Calculated properties

aluminum nitride, +3% biaxial strain in the (0001) plane | PBE0@PBE | calculated band-gap energy 5.60 eV [measured: unstrained AlN (adamantine, P63mc): band gap 6.2 eV (300 K)]
anatase titanium dioxide, -3% biaxial strain in the (110) plane | GFN1-xTB (tight binding) (remark: doubtful) | effective mass of electrons 1.00 m_e [measured: unstrained TiO2 (anatase, I41/amd): electron mass 1 m_e (smallest effective mass, slightly oxygen-deficient)]
Hf7NbC4 in R3m | SevenNet-l3i5 (machine-learned potential) | average volume per atom 16.5 Å³/atom
ordered Sn<sub>0.2</sub>Si<sub>0.8</sub>C in P3m1, -0.8% biaxial strain in the (0001) plane | DFT (PBEsol) | unit-cell edge length a 3.149 Å | length of lattice vector c 13.09 Å | ρ<sub>calc</sub> 4.301 g/cc | average nearest-neighbor distance 1.897 Å | minimum first-shell coordination distance d<sub>min</sub> of Sn 2.046 Å | distance from Sn to its farthest first-shell neighbor 2.187 Å
ordered Hf<sub>0.75</sub>Ti<sub>0.25</sub>N in Pm-3m | DFT-LDA | DOS near E<sub>F</sub> (about ±0.2 eV) 0.374 states/eV per atom
CsSnI2Br perovskite in P4/mmm, +1.5% uniaxial strain along [100] | PET-MAD-S 1.6 (machine-learned potential) | average volume per atom 45.6 Å³/atom
Pt<sub>2</sub>S<sub>2</sub>Se<sub>4</sub>Ti, free-standing 2D crystal, -2% uniaxial strain along a shortest lattice vector | DFT (PBE) (remark: doubtful) | VBM depth below vacuum 5.37 eV
O-form phosphorus pentoxide | r2SCAN meta-GGA (remark: doubtful) | harmonic average of the effective mass of holes over crystal directions 4.921 m_e
germanium selenide, free-standing 2D crystal | DFT-LDA | EA 4.51 eV
CsBr in Pm-3m, on the lattice of CsCl | HSE06@PBE | calculated band-gap energy 5.73 eV [measured: unstrained CsBr (Pm-3m): band gap 7.3 eV]
layered perovskite Sr2RuO4 in I4/mmm, -1% uniaxial strain along [100] | PET-OMat-S (machine-learned potential) | elastic strain energy 0.749 meV atom⁻¹ | uniaxial tensile stress (negative in compression) -1.682 GPa
Co<sub>6</sub>Ge<sub>3</sub>Si<sub>3</sub>Zr in P-6m2, -0.8% uniaxial strain along [1-100] | r2SCAN meta-GGA | average strain perpendicular to the loading direction 0.166 %
B20 manganese monosilicide | MACE-MPA-0 (machine-learned potential) | average volume per atom 11.8 Å³/atom [measured: volume 11.82 Å³/atom (diffraction)]
CMo<sub>2</sub>P<sub>3</sub>Ru<sub>2</sub> in P3m1 | LAK | DOS near E<sub>F</sub> (about ±0.2 eV) 0.584 states/eV per atom
AlPO4 in I-4, -2.25% biaxial strain in the (001) plane | DFT-LDA | elastic strain energy 1.282 meV atom⁻¹ | mean in-plane stress σ<sub>∥</sub> (positive = tensile) -0.640 GPa
ScGaY2N4 in P-42m | PET-OMat-S (machine-learned potential) | compression modulus 122 GPa
γ-germanium telluride in Pnma | rev-vdW-DF2 | E − E<sub>rocksalt</sub> -2.25 meV atom⁻¹
Al<sub>2</sub>BiLaO<sub>6</sub> in R32, +3% biaxial strain in the (0001) plane | DFT (PBEsol) | out-of-plane strain normal to (0001) -1.477 %
Lu3GeN3O2 in Fmm2 | r2SCAN meta-GGA | calculated direct gap E<sub>g</sub>,dir 3.099 eV
tetragonal potassium bifluoride, +1.5% uniaxial strain along [110] | DFT-LDA | calculated direct gap E<sub>g</sub>,dir 6.879 eV
LiMnNbO<sub>4</sub> in Imma | revPBE (remark: not the ground state; doubtful) | average volume per atom 12.6 Å³/atom
A15 trimolybdenum silicide | DFT (PBEsol) (remark: doubtful) | density of states at the Fermi level 0.513 states/eV per atom
Sn5S7Se3 in P3m1, P3m1 order with 30% unlike pairs | r2SCAN+D3(BJ) | calculated direct gap E<sub>g</sub>,dir 1.514 eV
MoSi<sub>6</sub>VW in Fmm2 | DFT (PBEsol) | unit-cell edge length a 4.490 Å | lattice parameter b 7.803 Å | length of lattice vector c 13.46 Å | ρ<sub>calc</sub> 7.035 g/cc | average nearest-neighbor distance 2.568 Å